Simulation summary

Task: estimate the rev-vdW-DF2 result for a neutral tellurium monovacancy in a sheet of WSeTe (36-atom cell, from the pure elements) (remark: doubtful: it includes the strain energy of another functional's geometry).
Answer: defect formation enthalpy ΔHf 2.02 eV

Q: What does HSE06 give for a two-dimensional crystal of C (carbon) (#166) (1 layer) (remark: doubtful)?
A: The WF is 4.29 eV.
Measurements on C (graphene, P63/mmc) find a work function of 4.34 eV (monolayer, film).

Task: estimate the PBE result for the TaW2(001) surface (#69) (13.5 Å film).
Answer: electronic density of states near the Fermi level (within about 0.2 eV) 0.594 states/eV per atom

Q: What does r²SCAN give for the L21 VMn2Al(110) surface (8.1 Å film) (remark: doubtful)?
A: The total magnetic moment per atom is 0.97 μB/atom.